Simulation summary

MACE-MPA-0 (machine-learned potential) predicts that In4GaScN6 (indium gallium scandium nitride) (Pmm2, orthorhombic) has a V/N of 15 Å³ per atom.
PBEsol predicts that Pb2Ta15O32 (lead tantalum oxide) (R-3, rhombohedral) has a V/N of 13 Å³ per atom.
PET-OMat-S (machine-learned potential) gives SrCd6Ag4 intermetallic (P-6m2, hexagonal) a V/N of 23 Å³ per atom.
PBEsol predicts that YGa3As2N2 (Pmm2, orthorhombic) has a V/N of 18 Å³ per atom.
r2SCAN predicts that CaSnO3 (calcium tin oxide) (R-3, rhombohedral) has a V/N of 13 Å³ per atom. In experiments on it, the volume is 13.29 Å³/atom (diffraction).
MACE-MPA-0+D3(BJ) (machine-learned potential) gives K2SiAsP (Ima2, orthorhombic) a V/N of 27 Å³ per atom.
N12 gives Ta2CoNi5Al4 intermetallic (I4/mmm, tetragonal) a V/N of 12 Å³ per atom.
PET-OMAD-S (machine-learned potential) predicts that Sc4Hf4BiAs3 (scandium hafnium bismuth arsenide) (I4mm, tetragonal) has a V/N of 20 Å³ per atom.
PBEsol predicts that Ba5Ta4O15 (barium tantalum oxide) (P-3m1, trigonal) has a V/N of 14 Å³ per atom. As measured, it has a volume of 14.29 Å³/atom (298 K, diffraction).
PBEsol gives FeGa2Se4 (iron gallium selenide) (I-42m, tetragonal) a V/N of 23 Å³ per atom.
r2SCAN gives MgHfPtPd intermetallic (F-43m, cubic) a V/N of 17 Å³ per atom.
PBEsol predicts that Sc2GeTe4 (P-1, triclinic) (remark: doubtful: it relaxed to a cell whose proportions differ from the given one's by over 8%) has a V/N of 29 Å³ per atom.
PET-OMAD-S (machine-learned potential) gives Cu2ZnGeS2TeSe (P1) a V/N of 21 Å³ per atom.
r2SCAN gives KRhSe2 (potassium rhodium selenide) (R3m, rhombohedral) a V/N of 23 Å³ per atom.
PBEsol gives Ni3Sn2 intermetallic (R-3m, rhombohedral) a V/N of 15 Å³ per atom.
PBEsol predicts that ScBN2 (C2/m) has a V/N of 9 Å³ per atom.
PBEsol predicts that Ag4Sn intermetallic (I4/m, tetragonal) has a V/N of 18 Å³ per atom.
r2SCAN+D3(BJ)-ATM predicts that Zn4Cd3InGa4 (I4mm) has a V/N of 19 Å³ per atom.
PET-MAD-S 1.6 (machine-learned potential) predicts that Na2LiTeF (P4/mmm, tetragonal) has a V/N of 18 Å³ per atom.
r2SCAN predicts that ordered Sn0.5Si2.5N4 (F-43m, cubic) has a V/N of 9 Å³ per atom.
SevenNet-l3i5 (machine-learned potential) gives Co4In3Sn4Pb (Amm2) a V/N of 19 Å³ per atom.
PBEsol gives RhCu2In intermetallic (I-4m2, tetragonal) a V/N of 14 Å³ per atom.
LDA predicts that tetragonal SnTiO3 (P4mm, tetragonal) has a V/N of 12 Å³ per atom.
PBEsol predicts that TaO2 (tantalum oxide) (I41/a, tetragonal) has a V/N of 12 Å³ per atom.